Simulation summary

* wurtzite aluminium nitride, +3% strain applied along the [112̄0] axis: PET-OMAD-S (machine-learned potential) volume 10.6 Å³ per atom [observed: unstrained AlN (P63mc): volume 10.43 Å³/atom (diffraction)]